Q: What does HSE06 hybrid DFT give for VCr3SeS5 [P1] (remark: not the ground state)?
A: The calculated band gap is 1.14 eV.

Q: What does HSE06 hybrid DFT give for orthorhombic RhHfSi2 [Pmn21]?
A: The calculated band gap is 0.00 eV.

Q: What does HSE06 hybrid DFT give for Al5P2Sb3 [R3m] (on the lattice of Ga5P2Sb3)?
A: The calculated band gap is 1.06 eV.

Task: estimate the HSE06 hybrid DFT result for tetragonal AuYOSe [P4/nmm].
Answer: calculated band gap 1.30 eV

Q: What does SG4 give for Mg3Hf4Zr2 [P-1] (at 1 GPa)?
A: The calculated band gap is 0.00 eV.

Task: estimate the r²SCAN+D3(BJ)-ATM result for trigonal Cs6OTe2 [P-3m1].
Answer: calculated band gap 2.19 eV

Q: What does r²SCAN+rVV10 give for Pt2S3Se [Pm]?
A: The calculated band gap is 0.54 eV.

Task: estimate the r2SCAN meta-GGA result for cubic RhRuTi2 [Fm-3m].
Answer: calculated band gap 0.00 eV

Q: What does SCAN give for trigonal Ti6N [P-31m]?
A: The calculated band gap is 0.00 eV.

Task: estimate the HSE06+D3(BJ) result for monoclinic Ga2TeSe [Pm].
Answer: calculated band gap 0.95 eV
Measurements on GaTe0.5Se0.5 (alloy, monoclinic, C2/m) find a band gap of 1.8 eV (nanostructure, photoluminescence).

Q: What does HSE06 hybrid DFT give for tetragonal Cr3V2 [I4/mmm]?
A: The calculated band gap is 0.00 eV.

Task: estimate the rev-vdW-DF2 result for Na2GeClBr3 [Immm].
Answer: calculated band gap 1.24 eV

Q: What does r2SCAN meta-GGA give for monoclinic Cu2RbCsBrCl3 [Cm]?
A: The calculated band gap is 2.01 eV.

Q: What does HISS give for monoclinic CdBe2Se3 [Cc]?
A: The calculated band gap is 3.78 eV.

Task: estimate the DFT (PBEsol) result for monoclinic Rb2I2BrCl [Cm] (+3.38% shear strain between [001] and [010]).
Answer: calculated band gap 1.99 eV

Task: estimate the B1WC result for monoclinic Te4AsP3Se2 [Cm].
Answer: calculated band gap 0.75 eV

Task: estimate the TASK result for rhombohedral CuBa2O2F [R-3m] (+2% biaxial strain in the (0001) plane, other dimensions held).
Answer: calculated band gap 3.15 eV

Q: What does DFT (PBEsol) give for trigonal Al2Ga2N3P [P3m1] (+2.4% uniaxial strain along [1-100])?
A: The calculated band gap is 0.00 eV.

Task: estimate the PBEsol+SOC result for cubic AlGa3P4 [P-43m].
Answer: calculated band gap 1.45 eV

Task: estimate the evGW0@PBEsol result for half-Heusler NbIrGe [F-43m].
Answer: calculated band gap 0.99 eV

Task: estimate the HSE12 result for tetragonal Rb2TeO2F4 [I4/m].
Answer: calculated band gap 5.85 eV

Task: estimate the HSE06 hybrid DFT result for orthorhombic WVNbSi6 [Fmm2].
Answer: calculated band gap 0.00 eV

Task: estimate the r2SCAN meta-GGA result for MoAl2 [Cmmm] (on the lattice of TaAl2).
Answer: calculated band gap 0.00 eV
Measurements on unstrained MoAl2 (phase not stated) find a band gap of 0 eV (metallic, no gap).

Q: What does HSE06+D3(BJ) give for tetragonal V2Te [P4/nmm] (on the lattice of Ta2Te)?
A: The calculated band gap is 0.00 eV.

Task: estimate the SCAN0 result for orthorhombic aluminium antimonate [Cmcm].
Answer: calculated band gap 4.31 eV

Q: What does HSE06 hybrid DFT give for PdCu2 [C2/m] (at 4 GPa)?
A: The calculated band gap is 0.00 eV.

Q: What does HSE06 hybrid DFT give for tetragonal AlGa2In3As6 [P-4m2]?
A: The calculated band gap is 0.97 eV.

Task: estimate the rMS-RPBEl result for orthorhombic Sn3Si2 [Imm2].
Answer: calculated band gap 0.00 eV

Q: What does HSE06 hybrid DFT give for HfMoCu [P4/nmm]?
A: The calculated band gap is 0.00 eV.

Q: What does HSE06 hybrid DFT give for TiSi3C4 [P3m1] (+2.4% uniaxial strain along [0001])?
A: The calculated band gap is 1.46 eV.

Task: estimate the SCAN result for rhombohedral ZnAuNiSr [R3m].
Answer: calculated band gap 0.00 eV

Task: estimate the HSE06 hybrid DFT result for rhombohedral Mg2NBr [R-3m].
Answer: calculated band gap 3.31 eV